amorphous SiO$_2$ with a methylated surface, used as a model of SiOCH, having 2.8 Si-CH$_3$ and 1.4 OH per square nanometer, reaction O-[C4H12NSi]* + Hf(NMe2)4 → O-Hf(NMe2)3* + [C4H12NSi]NMe2 (Hf(NMe2)4 = tetrakis(dimethylamido)hafnium) at a full inhibitor layer of bis(dimethylamino)dimethylsilane (bound by SiMe2(NMe2)2 + H* → SiC4H12N* + C2H7N; 0.7 per nm²), 1.45 nm² surface unit cell, gas-phase pressure of 10 Pa; transition-state theory on optB88-vdW//r2SCAN+rVV10 (remark: not checked against measurements; one patch of a glass that a learned potential made; the slab may have a lower form; with estimated vibrations); decadic logarithm of the rate coefficient in s⁻¹ for reaction out of the adsorbed state at 250 °C: -11.7
Ni3Sn-type MoRh$_3$; PBEsol (remark: not checked against measurements); ħ²ω_p² (Drude, E ∥ a): 23.8 eV²; ħ²ω_p² (Drude, E ∥ c): 25.0 eV²
Si-doped tetragonal ZrO$_2$ (P42/nmc) with 3.12% of the cation sites substituted, fully relaxed Zr$_{31}$SiO$_{64}$ supercell, one special quasi-random structure; LDA (remark: the same calculation in r2SCAN+rVV10 missed its lab check); energy difference from the polar Pca2_1 phase, E − E(Pca2_1): -31.9 meV per formula unit
Cl substituting for Si at the Σ3 (112)[1-10] symmetric tilt grain boundary in fluorite CoSi2, solute concentration per unit boundary area: 0.96 nm⁻²; LAK + Landauer transport (remark: the same calculation in r2SCAN missed its lab check on pure metals' clean boundaries; may not be converged); solute contribution to the specific grain boundary resistance: -0.42 fΩ m²; area-specific resistance: 1.38 fΩ m²; 1 − T̄ (T̄ = mean electron transmission probability): 52.7 %; G/A (Landauer): 0.3813 ×10¹⁵ S/m²
freestanding (100)-oriented rutile SnO$_2$ (P42/mnm) film 6 cation layers thick, 2×1 lateral supercell (A = 30 Å²), top and bottom surfaces each carrying 2 HF; r2SCAN+rVV10 (remark: not checked against measurements); surface stress f$_{xx}$ (x along the 6.40 Å cell edge, tensile > 0): -0.14 N/m; transverse surface stress (90° to the 6.40 Å cell axis, tensile > 0): 0.94 N/m; absolute in-plane shear surface stress parallel to the 6.40 Å cell edge: 0.00 N/m
gaseous IrI3, name: iridium triiodide; ωB97M-V//ωB97X-D3(BJ) (remark: a ground state's spin is unsure); cation relaxation energy (E$_{relaxed}$ − E$_{neutral}$ geometry): -0.18 eV; ΔE$_{relax}$ (anion, neutral geometry → anion geometry): -0.88 eV
dissociation of adsorbed CH$_3$NH into adsorbed CH$_3$ and NH on the Si-terminated NiSi$_2$(111) surface; rev-vdW-DF2; C-N bond length in the transition state (breaking bond): 2.18 Å; imaginary frequency of the transition state (magnitude, rigid slab): 493 cm⁻¹; net charge on the adsorbate at the saddle point (Bader partitioning): -0.94 e; ΔZPE‡ (forward): -0.11 eV
anatase TiO2 (I41/amd), interstitial C; r2SCAN with HSE06 band edges (remark: a lower state may be missing; a charge may not be stable; a further charge may be stable); maximum stable charge state: 4 e; lowest charge state that is stable: 0.00 e
Ga$_2$O$_3$ (amorphous), O atom (of those within 4 Å) whose 1s level changes most at an O vacancy (charge 0); r2SCAN with half a core hole (remark: such values missed their lab check; a learned potential made the glass; some sites include a lasting rearrangement of the glass); photon energy at which the O K-edge absorption cross-section rises to 0.25 Mb (mean of 17 sites, 1 eV broadening, calibrated on the experimental ZnO peak): 532.55 eV; lowest O K-edge XAS onset energy among 17 sites (at a cross section of 0.25 Mb, broadened by 1 eV, aligned to the experimental ZnO peak): 531.80 eV; maximum O K-edge absorption onset over 17 sites (cross-section threshold 0.25 Mb, 1 eV broadening, calibrated to the measured ZnO peak): 533.27 eV; site-to-site variation in the oxygen K-edge onset (1σ, 17 sites): 0.45 eV; ⟨E$_{onset}$⟩ of the O K edge (mean of 12 sites coordinated to 3 Ga, σ$_{abs}$ = 0.25 Mb, broadening 1 eV, aligned to exp. ZnO peak): 532.69 eV; ⟨E$_{onset}$⟩ of the O K edge (mean of 3 sites coordinated to 4 Ga, σ$_{abs}$ = 0.25 Mb, broadening 1 eV, aligned to exp. ZnO peak): 532.37 eV
a Ge dangling bond (backed by three Ge) with added OH near the interface of Al2O3 on Ge(001), 0.5 Å into the Ge from interface 2, the lower (001) face of Ge against Al2O3; HSE06 (remark: one site in one model; shallow levels aren't counted; a lower structure may be missing); equilibrium charge state for any Fermi level position in the Ge gap: 0.00 e
substrate-free Hf$_{0.5}$Zr$_{0.5}$O$_2$ film 5 cation layers thick, cut parallel to the (100) plane of the antipolar Pbca crystal, bare slab with cations ordered in alternating Hf and Zr planes, Miller indices for a 10.0 × 5.2 × 5.1 Å cell; r2SCAN+rVV10 (remark: not checked against measurements); E$_{surf}$ (mean of both faces): 2.32 J m⁻²; relative energy with the bulk monoclinic (P21/c) phase set to zero: 789.1 meV per cation; energy of the parent bulk crystal relative to the bulk monoclinic (P21/c) phase: 21.6 meV per cation; magnitude of the vacuum potential step across the slab: 0.30 eV
a-In–Ga–Zn–O with cation ratio In:Ga:Zn = 3:1:1, O atom (of a hydroxyl; neighbours In at 2.18 Å (which has 6 O), In at 2.30 Å (6 O), In at 2.42 Å (5 O); H at 0.972 Å; 0.97 Å from the defect) at interstitial H (charge -1; as a hydroxyl; nearest metals In at 2.7 Å, In at 2.8 Å, In at 2.9 Å, In at 3.0 Å and Zn at 3.1 Å); r²SCAN (remark: not checked against measurements; a learned potential made the glass; metals trap two of the electrons, and in HSE06 such forms are almost never as stable as charge +1; includes a lasting rearrangement of the glass; without the cell's charged background, about 0.2 eV higher per unit of positive charge; with the core hole its sign may differ); O 1s XPS binding energy shift (initial-state approximation) referenced to the mean of all O sites in the defect-free film: 0.21 eV; O 1s BE shift (initial state only, same atom, defective minus pristine): 0.51 eV
Fe-doped monoclinic Hf$_{0.5}$Zr$_{0.5}$O$_2$ (P21/c) with Fe on 12.5% of cation sites and charge-compensating vacancies on 3.12% of O sites, fully relaxed Hf$_{14}$Zr$_{14}$Fe$_4$O$_{62}$ supercell, one special quasi-random structure; r²SCAN (remark: not checked against measurements); min(a$_{pc}$, b$_{pc}$, c$_{pc}$): 5.122 Å; intermediate pseudocubic lattice parameter: 5.166 Å; max(a$_{pc}$, b$_{pc}$, c$_{pc}$): 5.311 Å
aminated (001) surface of monoclinic HfO$_2$, bearing bridging NH$_2$ and OH at 3.8 and 3.8 nm⁻², respectively, after adsorbing 7.6 HCl per nm², removal of one surface atom as HfCl4(g), surface unit cell of 1.05 nm²; rev-vdW-DF2//r2SCAN+rVV10 (remark: not checked against measurements; a rebuilt layer, which a real surface needn't reach; an upper bound; the starting surface has a lower form); E$_{removal}$ (easiest site found, any ligands from the surface): 3.12 eV
beta-Si$_3$N$_4$ (P6$_3$/m), $\mathrm{C_{Si}}$-$\mathrm{B_{Si}}$, charge +1, Cs symmetry, local vibrational mode: the 2nd highest of 4 found about its light atoms; r²SCAN (remark: further local modes may be missing); KE(defect C)/KE(mode): 0.62; fraction of the mode's kinetic energy on an N atom 1.40 Å from the defect's C (larger fraction of 2 such atoms): 0.11; fraction of the mode's kinetic energy on an N atom 1.40 Å from the defect's C (smaller fraction of 2 such atoms): 0.10; mode kinetic energy fraction on N at 1.38 Å from the defect's C: 0.04; tilt of the defect C atom's oscillation direction away from the c-axis: 1 deg
reaction SiO(OH)$_2$(g) + e⁻ → SiO(OH)⁻(g) + OH(g); ωB97M-V//ωB97X-D3(BJ) (remark: not checked against measurements); minimum energy thermochemically required for the reaction at 0 K: 2.78 eV
the aqueous cleavage of the Ga-As bond of Ga(OH)2(H2O)-AsH2 (a cluster model of GaAs) by HF, 3 further explicit waters, etchant at 1 mol/L, a path on which the metal first binds the new group; B3LYP-D4/C-PCM (remark: this method missed its lab check; the metal has fewer neighbors than in many solids, so may react far more easily than its film; the metal may hold too few waters; ωB97M-V's barriers on metals are below measured ones); G(top) − G(bottom) at 25 °C for the two points that set the ωB97M-V barrier: 75.1 kJ/mol
gaseous ZrCl3I, name: trichloroiodozirconium; CCSD(T)//ωB97X-D3(BJ) (remark: not checked against measurements; probably a little low, as the bonds to iodine come out too short); VEA: 1.19 eV; vertical detachment energy (VDE) of the anion: 2.12 eV
β-PtO$_2$ (Pnnm); rev-vdW-DF2 (remark: on a k-mesh that can miss the band edges); computed VBM–CBM gap: 0.59 eV; vs experiment: PtO2 (P-3m1): band gap 1.8 eV (nanostructure, quoted from Jin et al.)
CH$_3$CNHC adsorbate on Ru(10$\bar{1}$5); rev-vdW-DF2; net Bader charge of the adsorbate: -0.58 e; ΔΦ (after minus before adsorption) at one adsorbate per 1.35 nm²: -0.50 eV; top harmonic vibrational frequency of the adsorbed species: 3319 cm⁻¹
Ca-doped monoclinic HfO$_2$ (P21/c) with Ca on 3.12% of cation sites and charge-compensating vacancies on 1.56% of O sites, Hf$_{31}$CaO$_{63}$ SQS supercell, one configuration, matched to the polar phase's (111) plane at -1% biaxial strain, own lowest-energy orientation; r2SCAN+rVV10 (remark: the monoclinic phase is strongly distorted); crystallographic density: 9.866 g/cm³; ω$_{eff}$ of the polar phonons: 294 cm⁻¹
perovskite CaTiO3 with 1 Zr for Ti in 8 formula units, stress-free, space group P1; PBEsol (remark: not checked against measurements); lowest zone-centre optical mode frequency (40-atom cell, LO–TO splitting neglected): 79 cm⁻¹; highest Γ-point optical phonon frequency (40-atom cell, without LO-TO splitting): 803 cm⁻¹
PtAl$_2$ (Fm$\bar{3}$m), $\mathrm{Al_{i}}$; r2SCAN + transition-state theory with r2SCAN vibrations (remark: this method missed its lab check on diffusion in compounds); log10 D$_d$ (D$_d$ in cm²/s, diffusivity of the defect itself, T = 300 °C): -13.4
a-In–Ga–Zn–O with cation ratio In:Ga:Zn = 2:3:1, In atom (bonded to 6 O; 2.54 Å from the defect) at interstitial H (charge -1; as a hydroxyl; nearest metals Ga at 2.5 Å, In at 2.5 Å, Ga at 2.6 Å, Ga at 3.0 Å and Ga at 3.0 Å); r²SCAN (remark: not checked against measurements; a learned potential made the glass; it may ionize in a larger cell; metals trap two of the electrons, and in HSE06 such forms are almost never as stable as charge +1; without the cell's charged background, about 0.2 eV higher per unit of positive charge; with the core hole its sign may differ); In 1s XPS binding energy shift (initial-state approximation) referenced to the mean of all In sites in the defect-free film: 0.35 eV; In 1s BE shift (initial state only, same atom, defective minus pristine): 0.08 eV
gaseous CF3NF2, name: pentafluoromethylamine; PBE0-D3(BJ)//ωB97X-D3(BJ); vertical IE: 12.37 eV; first adiabatic ionization energy: 11.03 eV
clean GaAs(001) beta2(2x4), reaction H2(g) → H* + H* (dissociative adsorption) at the two atoms of one dimer (bare As and bare As), outermost-layer dimer, 2.55 nm² slab cell; transition-state theory on rev-vdW-DF2//r2SCAN+rVV10 (remark: r2SCAN+rVV10 missed its lab check on barriers); log₁₀ of the rate of crossing the barrier from the gas, per free site, in s⁻¹, at p = 1 Torr and T = 400 °C: -13.0; log₁₀ of the rate of crossing the barrier from the gas, per free site, in s⁻¹, at p = 1 Torr and T = 550 °C: -9.8; log₁₀ of the rate of crossing the barrier from the gas, per free site, in s⁻¹, at p = 1 Torr and T = 700 °C: -7.6
the gas-phase dissociation ZnEt(nBu) → Zn(nBu) + C2H5; r2SCAN-D4//ωB97X-D3(BJ) (remark: not checked against measurements); bond dissociation energy (BDE) at 0 K: 2.60 eV
gas-phase dissociative ionization e⁻ + SeH(OEt) → SeH + OEt⁺ (rearranged) + 2 e⁻; CCSD(T)//ωB97X-D3(BJ) (remark: not checked against measurements); minimum energy thermochemically required for the reaction at 0 K: 8.52 eV
isolated neutral Ni–Ta diatomic system, lowest-energy state found, with respect to the isolated atoms; scalar-relativistic PBE0 (remark: not checked against measurements; lacks spin-orbit coupling, which matters here); interatomic potential at 1 Å: 132.1 eV; interatomic potential at 1.1 Å: 78.14 eV; interatomic potential at 1.2 Å: 45.86 eV; interatomic potential at 1.3 Å: 26.39 eV; interatomic potential at 1.4 Å: 14.69 eV; interatomic potential at 1.5 Å: 7.708 eV
the aqueous cleavage of the Si-N bond of Si(NH2)2F-NHSiH3 (a cluster model of silicon nitride) by F⁻, 2 further explicit waters, etchant at 1 mol/L, associative path; LC-ωPBE-D3(BJ)/SMD//B3LYP-D4 (remark: this method missed its lab check); Gibbs free energy change for forming the third intermediate (adduct) from the isolated reactants at 25 °C: 21.9 kJ/mol; Gibbs free energy of the fourth intermediate (adduct) relative to the separated reactants at 25 °C: 56.8 kJ/mol; Gibbs energy of the fifth transition state relative to the separated reactants (Si-N breaks and H transfer, 25 °C): 62.2 kJ/mol; Gibbs energy ΔG of the post-reactive complex relative to the reactants at infinite separation (25 °C): -14.6 kJ/mol
single adatom of Ru on a one-layer-thick WSe$_2$ sheet; PBEsol (remark: the same calculation in r2SCAN+rVV10 missed its lab check on metal adatoms); adsorption energy referenced to the isolated gas-phase atom (negative if bound): -3.075 eV
Ta(N(CH$_3$)$_2$)3* → Ta(N(CH$_3$)$_2$)2* + N(CH$_3$)$_2$* on the Si-terminated TaSi$_2$(10$\bar{1}$2) surface; rev-vdW-DF2 (remark: this method missed its lab check; the barrier may be too low, as DFT didn't follow the whole path); reaction barrier measured from the adsorbed reactant: 0.45 eV